Q: What does DFT-PBEsol give for K₂TeCl₆ (space group Fm3̄m) (at p = 1 GPa)?
A: The lattice constant a is 9.901 Å, the density is 2.864 g/cm³ and the mean distance to the nearest neighbour is 2.747 Å.
In the lab, K2TeCl6 (K2PtCl6 type (J1_1), Fm-3m) at ambient pressure shows a = 10.16 Å. In the lab, K2TeCl6 (phase not stated) at ambient pressure shows a density of 2.645 g/cm³.

Task: estimate the DFT-PBE result for AlInN2 (space group Cm) (on the lattice of InGaN2).
Answer: mean distance to the nearest neighbour 2.005 Å and mean distance from the Al site to its 4 nearest neighbours 1.981 Å

Task: estimate the optB86b-vdW result for Ge₂SiC (space group P4̄m2) (-2% (100) biaxial strain).
Answer: density of states within about 0.2 eV of the Fermi level 0.070 states/eV per atom, energy relative to the unstrained cell 9.920 meV/atom and mean in-plane stress, positive in tension -4.851 GPa

Q: What does PET-OMat-S (machine-learned potential) give for FePtCo (space group P3m1)?
A: The elastic constant C11 is 282.4 GPa, the elastic constant C12 is 115.6 GPa, the elastic constant C13 is 132.1 GPa, the elastic constant C33 is 318.4 GPa and the elastic constant C44 is 4.83 GPa.

Q: What does DFT-PBE give for LaNiLi (space group P-62m)?
A: The density of states within about 0.2 eV of the Fermi level is 0.627 states/eV per atom.

Task: estimate the PBE+D3(BJ) result for trigonal Te (space group P3₂21) (-2.25% (0001) biaxial strain) (remark: without LO-TO splitting).
Answer: top optical phonon 125 cm⁻¹
In experiments on unstrained Te (hexagonal (trigonal) tellurium, P3121), the highest zone-centre phonon is 141.1 cm⁻¹ (Raman).

Q: What does MS2 give for a free-standing 2D crystal of TaSe₂?
A: The work function is 5.55 eV.

Task: estimate the GW (G₀W₀@PBE) result for B1 NaI.
Answer: calculated band gap 5.64 eV
In experiments on it, the band gap is 5.9 eV (rock salt, mostly low-temperature values).

Task: estimate the DFT-PBE result for LiPN₂ (space group I4̄2d) (-0.5% (001) biaxial strain).
Answer: lattice constant a 4.537 Å, lattice constant c 7.362 Å, density 2.889 g/cm³, mean distance to the nearest neighbour 1.762 Å, shortest distance from P to its first shell of neighbours 1.652 Å and longest distance from P to its first shell of neighbours 1.652 Å
In the lab, unstrained LiPN2 (I-42d) shows a = 4.575, c = 7.118 Å (quoted from Schnick and Luecke).

Q: What does DFT-r2SCAN give for Li₂CdSiS₄ (space group I4̄) (-3% [001] uniaxial strain)?
A: The volume is 20.9 Å³ per atom.

Task: estimate the EAM (force field) result for B2 NiAl (space group Pm-3m) (-2% uniaxial strain along [111]).
Answer: volume 11.2 Å³ per atom
In the lab, unstrained NiAl (Pm-3m) shows a volume of 11.96 Å³/atom (diffraction).

Task: estimate the DFT-PBEsol result for HfVCSi (space group R3m).
Answer: mean Fermi velocity 2.870 10⁵ m/s, spin polarisation near the Fermi level 0.09 % and largest spin moment on one atom 0.333 μB

Q: What does DFT-r2SCAN give for ordered Cd₀.₂₅Zn₀.₇₅S (space group P3m1)?
A: The mean electron mass is 0.19 electron masses.

Task: estimate the SevenNet-l3i5 (machine-learned potential) result for LuIn₂AlO₆ (space group R3).
Answer: volume 12.0 Å³ per atom

Task: estimate the DFT-PBE result for ordered GeZr₀.₅Ti₀.₅O₃ (space group P4/mmm).
Answer: lattice constant a 4.026 Å, lattice constant c 7.966 Å, density 4.891 g/cm³, mean distance to the nearest neighbour 2.115 Å, shortest distance from Ge to its first shell of neighbours 2.711 Å and longest distance from Ge to its first shell of neighbours 2.958 Å

Q: What does GW (G₀W₀@PBE) give for CuPt-ordered Ga₀.₅Al₀.₅As (+1.2% [0001] uniaxial strain)?
A: The calculated smallest direct gap is 1.653 eV.

Task: estimate the revTPSS result for H4CuO2Cl2 (space group C2/m) (remark: not the ground state).
Answer: largest spin moment on one atom 0.636 μB

Task: estimate the PBE+U result for Gd₂Zn₂O₅ (space group C2/c).
Answer: lattice constant a 9.000 Å, lattice constant b 7.426 Å, lattice constant c 7.633 Å and β of the conventional cell 100.6 °

Q: What does GFN1-xTB (tight binding) give for Ga3P2As (space group Cm) (Imm2 order)?
A: The energy relative to the Cm order is -2.162 meV/atom.

Q: What does DFT-PBEsol give for RbPbI₂Br (space group Pmmm) (P = 1.5 GPa, initial space group P21/m)?
A: The calculated smallest direct gap is 1.746 eV.

Task: estimate the EAM (force field) result for CoNiCu₂ (space group Pmm2) (+0.5% [001] uniaxial strain).
Answer: volume 11.5 Å³ per atom

Task: estimate the rSCAN result for GaAlSb2 (space group P3m1) (-4.5% biaxial strain in the (11-20) plane) (remark: doubtful: the gap is so narrow that the bands may be crossed or inverted).
Answer: calculated band gap 0.11 eV

Task: estimate the PBE+D3(BJ) result for 1T-SnSe₂ (-1% (0001) biaxial strain).
Answer: energy relative to the unstrained cell 1.962 meV/atom and mean in-plane stress, positive in tension -1.185 GPa

Task: estimate the SevenNet-l3i5 (machine-learned potential) result for AuCuSnBi (space group P3m1) (-1% (112̄0) biaxial strain).
Answer: lowest optical phonon at the zone centre (negative if imaginary) 49.97 cm⁻¹

Task: estimate the DFT-r2SCAN result for anatase TiO₂ ((001) biaxial strain, ε_∥ = +2.4%, ε_⊥ = 0).
Answer: calculated band gap 2.33 eV
Measurements on unstrained TiO2 (anatase, I41/amd) find a band gap of 3.2 eV (bulk value).

Q: What does MACE-MPA-0 (machine-learned potential) give for WAs₂ (space group I4/mmm)?
A: The energy of formation is 0.19 eV per atom.

Task: estimate the SevenNet-0 (machine-learned potential) result for Pt₃NiGe₂Si₂ (space group Pm).
Answer: volume 15.3 Å³ per atom

Q: What does PBE0@PBE give for Ga₂AlSb₃ (space group Cm)?
A: The calculated band gap is 1.20 eV.

Q: What does DFT (LDA) give for LiAlO₂ (space group P6₃/mmc)?
A: The energy of formation is -2.89 eV per atom.
Experimentally, LiAlO2 (phase not stated) has a formation enthalpy of -1190 kJ/mol (298 K).

Task: estimate the PW91 result for Ni₃Zn₂Al (space group P4/mmm) (remark: doubtful: it includes the strain energy of another functional's geometry).
Answer: energy of formation -0.39 eV per atom

Task: estimate the DFT-r2SCAN result for AlB₇N₈ (space group P6̄m2).
Answer: calculated smallest direct gap 3.320 eV

Q: What does SevenNet-l3i5 (machine-learned potential) give for TiMo3 (space group Cmmm)?
A: The lowest optical phonon at the zone centre (negative if imaginary) is 84.26 cm⁻¹.